{"compound": "B1 LiH", "system": "-1.5% axial strain in the [110] direction", "method": "PBE+D3(BJ)", "min. optical phonon freq. at Γ (imag. as negative) [1/cm]": 663.8}
{"compound": "HfMo3N4", "space_group": "No. 123", "method": "MACE-MPA-0 (machine-learned potential)", "min. optical phonon freq. at Γ (imag. as negative) [1/cm]": -179.9}
{"compound": "Ba2ZrTiO6", "space_group": "No. 38", "system": "under biaxial strain of +2% in the (100) plane", "method": "r2SCAN+rVV10", "min. optical phonon freq. at Γ (imag. as negative) [1/cm]": 86.24}
{"compound": "gray Se", "system": "under biaxial strain of +1% in the (0001) plane", "method": "r2SCAN+D3(BJ)", "min. optical phonon freq. at Γ (imag. as negative) [1/cm]": 103.6}
{"compound": "CaGaGeH", "space_group": "No. 156", "system": "under biaxial strain of +2% in the (0001) plane", "method": "DFT-r2SCAN", "min. optical phonon freq. at Γ (imag. as negative) [1/cm]": 134.1}
{"compound": "Zr2SiGeTe8", "space_group": "No. 47", "method": "PET-OMat-S (machine-learned potential)", "min. optical phonon freq. at Γ (imag. as negative) [1/cm]": -77.04}
{"compound": "Sn4SeTe3", "space_group": "No. 123", "system": "under biaxial strain of -3% in the (001) plane", "method": "DFT-PBEsol", "min. optical phonon freq. at Γ (imag. as negative) [1/cm]": 19.69}
{"compound": "wurtzite GaP", "system": "+1% axial strain in the [11-20] direction", "method": "GFN1-xTB (tight binding)", "min. optical phonon freq. at Γ (imag. as negative) [1/cm]": 71.97}
{"compound": "Lu3ScAg4", "space_group": "No. 229", "method": "PET-MAD-S 1.6 (machine-learned potential)", "min. optical phonon freq. at Γ (imag. as negative) [1/cm]": 36.53}
{"compound": "Sc3InN4", "space_group": "No. 47", "system": "under +3% shear between [100] and [010]", "method": "DFT-PBE", "min. optical phonon freq. at Γ (imag. as negative) [1/cm]": 119.3}
{"compound": "Ag9In2Sb", "space_group": "P2/m", "method": "MACE-MPA-0 (machine-learned potential)", "min. optical phonon freq. at Γ (imag. as negative) [1/cm]": 36.84}
{"compound": "LaAlSi", "space_group": "No. 109", "system": "under biaxial strain of +2% in the (001) plane", "method": "PET-OMat-S (machine-learned potential)", "min. optical phonon freq. at Γ (imag. as negative) [1/cm]": 89.82}
{"compound": "WMoNi3Al7", "space_group": "No. 149", "method": "MACE-MPA-0 (machine-learned potential)", "min. optical phonon freq. at Γ (imag. as negative) [1/cm]": 83.69}
{"compound": "SnGeSe2", "system": "two-dimensional crystal, +3.2% in-plane uniaxial strain perpendicular to the shortest lattice vector, other dimensions fixed", "method": "DFT-PBEsol", "min. optical phonon freq. at Γ (imag. as negative) [1/cm]": 59.64}
{"compound": "argutite (GeO2)", "method": "DFT (LDA)", "min. optical phonon freq. at Γ (imag. as negative) [1/cm]": 154.1, "mean high-frequency relative permittivity": 4.270, "n_avg (long-wavelength limit, mean over directions)": 2.066, "expt.": "electronic permittivity 4.4 (along c), refractive index 2.016 (crystalline, 6-coordinated Ge, at 589 nm, mean over crystal directions if anisotropic)"}
{"compound": "BiAlSb2", "space_group": "No. 115", "method": "r2SCAN+rVV10", "min. optical phonon freq. at Γ (imag. as negative) [1/cm]": 37.25}
{"compound": "CLYC (Cs2LiYCl6)", "method": "DFT-PBEsol", "min. optical phonon freq. at Γ (imag. as negative) [1/cm]": 42.44, "mean high-frequency relative permittivity": 3.073, "n_avg (long-wavelength limit, mean over directions)": 1.753, "extraordinary minus ordinary refractive index": 0.000, "expt.": "refractive index 1.81 (at 305 nm)"}
{"compound": "KI", "space_group": "Pm-3m", "system": "+2.4% biaxial strain in the (110) plane", "method": "DFT-PBEsol", "min. optical phonon freq. at Γ (imag. as negative) [1/cm]": 56.97, "mean high-frequency relative permittivity": 3.342, "n_avg (long-wavelength limit, mean over directions)": 1.828, "expt.": "unstrained KI (cubic, Fm-3m): electronic permittivity 2.7, refractive index 1.667 (at 589 nm)"}
{"compound": "CsICl2", "space_group": "R-3m", "system": "+4.5% shear strain between [0001] and [1-100]", "method": "DFT-r2SCAN", "min. optical phonon freq. at Γ (imag. as negative) [1/cm]": 45.84}
{"compound": "CuGaSn2O6", "space_group": "No. 146", "method": "SevenNet-0 (machine-learned potential)", "min. optical phonon freq. at Γ (imag. as negative) [1/cm]": 93.56}
{"compound": "C11b MoGe2", "system": "under biaxial strain of +1% in the (001) plane", "method": "DFT-PBE", "min. optical phonon freq. at Γ (imag. as negative) [1/cm]": 175.3}
{"compound": "YGaAl2N4", "space_group": "No. 12", "method": "DFT-PBEsol", "min. optical phonon freq. at Γ (imag. as negative) [1/cm]": 116.6, "mean high-frequency relative permittivity": 7.676, "n_avg (long-wavelength limit, mean over directions)": 2.771}
{"compound": "GeSi3", "space_group": "No. 26", "method": "DFT-PBEsol", "min. optical phonon freq. at Γ (imag. as negative) [1/cm]": 72.49}
{"compound": "tetrataenite (NiFe)", "system": "under biaxial strain of +1% in the (001) plane", "method": "DFT-PBE", "min. optical phonon freq. at Γ (imag. as negative) [1/cm]": 201.5}
{"compound": "AgInSSe", "space_group": "No. 9", "method": "PET-OMat-S (machine-learned potential)", "min. optical phonon freq. at Γ (imag. as negative) [1/cm]": 32.59}
{"compound": "fluorite-type NiSi2", "system": "under biaxial strain of +2% in the (111) plane", "method": "DFT-PBE", "min. optical phonon freq. at Γ (imag. as negative) [1/cm]": 272.4}
{"compound": "CdCu3SnSiO8", "space_group": "R3m", "method": "MACE-MPA-0 (machine-learned potential)", "min. optical phonon freq. at Γ (imag. as negative) [1/cm]": 68.31}
{"compound": "TiSnSi2O8", "space_group": "No. 47", "method": "rigid-ion Morse (force field)", "min. optical phonon freq. at Γ (imag. as negative) [1/cm]": -202.1}
{"compound": "Sc3Al2N5", "space_group": "No. 12", "method": "DFT-PBE", "min. optical phonon freq. at Γ (imag. as negative) [1/cm]": 88.99, "mean high-frequency relative permittivity": 8.612}
{"compound": "L12 Pt3Ag", "space_group": "No. 221", "system": "under biaxial strain of +0.5% in the (110) plane", "method": "PET-OMat-S (machine-learned potential)", "min. optical phonon freq. at Γ (imag. as negative) [1/cm]": 108.2}
{"compound": "Y2Sc2GaN5", "space_group": "No. 160", "method": "PET-OMat-S (machine-learned potential)", "min. optical phonon freq. at Γ (imag. as negative) [1/cm]": 61.75}
{"compound": "KZnP", "space_group": "P63/mmc", "system": "+2% biaxial strain in the (0001) plane", "method": "revPBE", "min. optical phonon freq. at Γ (imag. as negative) [1/cm]": 51.88}